Simulation summary

When the Hg2Cd3SeTe4 (11-20) surface [R3m] (d_slab = 9.1 Å) is calculated with N12-SX, the VBM depth below vacuum is 5.42 eV.
As measured, undoped Al2Fe3Si3 (P-1) has a band gap of 0.18 eV (polycrystal, Arrhenius plot of resistivity). We ran hybrid DFT (HSE06) on C at the Si position (C(Si)) (7-fold site) in Al2Fe3Si3 [P-1] (C doping level: 4.17%) and found that its calculated largest energy gap near the Fermi level is 1.066 eV and its calculated E_LUMO − E_HOMO is 1.066 eV.
When a (110) slab of NiCo2Ru2Si10 (~9 Å thick, indexed on the ordered crystal's axes, outermost Co replaced by W) is calculated with HSE12, the calculated band gap is 0.00 eV.
We ran optPBE-vdW on a neutral La vacancy (V(La)) (next to 1 Sb, 3 Se and 2 Sn) in SnLa4SbSe2 [P2/m] (32-atom cell, chemical potentials of the pure elements) (remark: doubtful: it includes the strain energy of another functional's geometry) and found that its E_form is 3.57 eV.
In the lab, undoped GaInO3 (β-Ga2O3 type, C2/m) shows a band gap of 3.3 eV (approximate). When Fe at the Ga position (Fe(Ga)) in hexagonal GaInO3 [P63/mmc] (substitution level 1/6) is calculated with DD-r²SCANH, the calculated largest energy gap near the Fermi level is 3.872 eV, the calculated E_LUMO − E_HOMO is 3.872 eV, the total spin magnetic moment of the cell is 5 Bohr magnetons and the largest single-site spin moment (m_max) is 4.241 Bohr magnetons.
When a neutral F interstitial in Nb2AsP [Pc] (32-atom cell) is calculated with DFT (PBEsol), the greatest distance moved by any host atom is 0.179 Å.
When Fe2Zr4As3 [Amm2] is calculated with PET-OMat-S (machine-learned potential), the isotropic shear modulus μ (Hill approximation) is 73.55 GPa, the polycrystalline Young's modulus (Hill) is 187.1 GPa, the maximum zone-centre phonon frequency ω_max of the modelled cell is 276.9 cm-1, the ν_VRH is 0.272, the polycrystalline longitudinal sound velocity is 5.597 km/s and the transverse elastic wave velocity in the polycrystal is 3.134 km/s.
When wolframite-type ferrous molybdate is calculated with hybrid DFT (HSE06), the largest single-site spin moment (m_max) is 4.050 Bohr magnetons.